Calculated properties

## MnCo4 (space group R-3m)
r2SCAN meta-GGA results
maximum atomic magnetic moment μ_max: 3.34 μB
net magnetization: 2.25 T
magnitude of the spin polarization at the Fermi level: 61 %
energy gain of the FM state over the most stable alternative spin configuration: 189 meV per magnetic atom

## antimony triselenide (space group P3̄m1, No. 164)
r²SCAN+rVV10 results
modulus of elasticity in shear: 18 GPa
Young's modulus: 45 GPa

## HgBiSb (space group C2/m)
r²SCAN+rVV10 results
cell volume per atom: 30.3 Å³/atom

## SrCu₂Si₂ (space group I4/mmm, No. 139)
anisotropic Eliashberg theory in r²SCAN results
anisotropic Eliashberg Tc with the r2SCAN functional (incl. SOC correction, if any): 0.0 K

## Zn₁₅In₂P₁₂ (space group F222, No. 22)
r2SCAN meta-GGA results
net spin moment: 0.00 Bohr magnetons per atom

## YInN2 (space group R-3m), temperature: 600, bands: hse06, carriers: holes, doping: 19
strained cells' levels (r²SCAN, without spin-orbit coupling) results
deformation potential E_def of the valence band: 2.4 eV

## CsAu₃SnSi₂Te₆ (space group P3, No. 143)
r²SCAN+rVV10 results
E_f: -0.24 eV per atom

## Hf₂Au₃ (space group I4/mmm, No. 139)
r²SCAN+rVV10 results
intraband plasma frequency for a-axis polarisation: 3.88 eV
Drude plasma frequency for E ∥ b: 3.88 eV
c-axis plasma frequency: 2.06 eV
highest Drude plasma frequency along any direction: 3.88 eV

## gallium(II) selenide (space group Pnnm, No. 58)
r²SCAN with independent particles and HSE06's gap, at long wavelengths results
long-wavelength birefringence in the independent-particle approximation: 0.609
independent-particle refractive index in the long-wavelength limit: 3.21
experiment: GaSe (phase not stated): size of the birefringence 0.373 (single crystal, negative uniaxial), refractive index 2.75 (single crystal, at 1547 nm)

## Ag2MgSiTe4 (space group I-4)
HSE06 hybrid DFT results
calculated E_g (direct): 1.75 eV

## SbNOF6 (space group P1)
r²SCAN+rVV10 results
bulk modulus K: 22 GPa

## BaPbV2O7 (space group P21/c)
r²SCAN+rVV10 results
modulus of elasticity in shear: 21 GPa
Young's modulus: 54 GPa

## HfNbC2 (space group P63/mmc)
time-dependent r²SCAN results
main EELS peak energy (TDDFT): 23.2 eV

## TiMoC₂ (space group P2₁/c, No. 14)
r2SCAN meta-GGA results
E_f: -0.50 eV per atom

## ScRhSe (space group F-43m)
r2SCAN meta-GGA results
E_f: -1.17 eV per atom

## Sr₃La₂Ge₂S₄ (space group R3̄m, No. 166)
r²SCAN+rVV10 results
modulus of elasticity in shear: 34 GPa
Young's modulus: 86 GPa

## Au4Sn (space group R-3m)
r²SCAN+rVV10, from the Fermi surface results
⟨ω_p⟩: 7.02 eV

## SrSb₃ (space group C2/m, No. 12)
r2SCAN meta-GGA results
cell volume per atom: 34.2 Å³/atom

## InSiSe₃ (space group R3̄, No. 148)
G0W0 from r²SCAN (with r²SCAN's spin-orbit coupling added) results
calculated lowest direct energy gap at the G0W0 level including spin–orbit interaction: 2.04 eV
lowest direct bandgap relative to the fundamental bandgap (one-shot GW with spin-orbit interaction): 0.30 eV

## Cd4ZnO5 (space group R3m)
HSE06 hybrid DFT results
calculated band-gap energy: 1.10 eV
experiment: Cd0.8Zn0.2O (alloy, Fm-3m): optical gap 2.52 eV (film, Optical gap)

## TlGdTi₂O₆ (space group Cmc2₁, No. 36)
r²SCAN, with HSE06's ε∞ results
maximum phonon frequency ω_max at Γ (with NAC): 854 1/cm

## Be2PN3 (space group Cmc21), temperature: 300
r2SCAN meta-GGA results
c-axis phonon thermal conductivity κ_ph at T = 300 K (Boltzmann transport equation, r²SCAN meta-GGA): 134.44 W/(m K)

## Cu₈ZnCoTa₆O₂₄ (space group R3, No. 146), temperature: 300
r²SCAN+U results
four-phonon contribution to the total scattering rate of heat-carrying phonons at 300 K (BTE, r2SCAN+U): 10.1 %
mean free path at which the normalized cumulative κ_ph reaches 0.5 at 300 K in r²SCAN+U BTE calculations: 21.6 nm

## Bi₂Ge₄Se₇ (space group R3̄m, No. 166)
r²SCAN+D4, at 0 K, by one route results
P_s: 0 μC/cm²

## Zr₂Al (space group Cmmm, No. 65)
r2SCAN meta-GGA results
E_f: -0.36 eV per atom

## La₁₄Ti₁₂O₄₅ (101) surface (space group P1, No. 1)
r2SCAN meta-GGA results
surface energy σ: 1.12 J/m^2

## YZrSi₂O₃N₃ (space group Cc, No. 9)
r2SCAN meta-GGA results
net spin moment: 0.00 Bohr magnetons per atom

## Sc₄AsS₃ (space group I4/mmm, No. 139)
r2SCAN meta-GGA results
second-largest principal plasma energy ħω_p as a fraction of the largest: 1
solar absorptivity of a planar surface: 42 %
visible light transmittance of a film 200 nm thick: 3 %
negative of the ratio of the real to the imaginary part of the permittivity at 555 nm: 0.00
555 nm reflectivity: 11 %
555 nm reflectivity contrast between light polarizations: 0 points

## Be2GaF7 (space group R-3), temperature: 300, grain: 20
r2SCAN meta-GGA results
c-axis phonon thermal conductivity κ_ph at T = 300 K (Boltzmann transport equation, r²SCAN meta-GGA): 4.11 W/(m K)

## Ba₁₃O₁₂ (space group I4/m, No. 87)
optB86b-vdW results
E_f: -2.62 eV per atom

## zinc orthophosphate (space group R3̄m, No. 166)
GGA-PBEsol results
cell volume per atom: 9.9 Å³/atom
experiment: Zn3(PO4)2 (C2/c): volume 12.80 Å³/atom (diffraction)

## SrCrRhO4 (space group Pnma)
r2SCAN meta-GGA results
crystal density: 6.48 g/cm3
decomposition energy (negative if stable): 76 meV/atom
atomization energy per atom: 5.27 eV per atom